formula; symmetry; system; experiment; method; remark; calculated energy band gap [eV]
LiMg6Ga2AlTe9; C222; -; -; HSE06; -; 1.05
Nd2Cu2O5; Pbam; -; -; r²SCAN+U; 4f levels left out; 1.73
CaCuSF; P4/nmm; -; -; r2SCAN; -; 2.10
Li3Ti4PdPt3In3Sn; Cm; start: r²SCAN; -; GW (G0W0 from r²SCAN); -; 0.95
HNO3; Cm; -; -; HSE06; -; 5.80
W2SiS6; P-3m1; -; -; HSE06; -; 1.00
Cs6Cu2Si2Te7Se; Pm; -; -; r2SCAN; -; 1.64
Ba2AuAs; Cmcm; -; -; r²SCAN+rVV10; -; 0.00
Sc7As3Se6; P4/mmm; -; -; HSE06; -; 0.18
Y2NbRu2; C2/c; -; -; r2SCAN; -; 0.00
Th2S3-type Ti2O3; -; -; Ti2O3 (corundum, R-3c): band gap 0.1 eV (earlier experiment); r²SCAN+U; -; 0.87
Cu3Sn2Si3P6; I-43m; -; -; HSE06; -; 0.56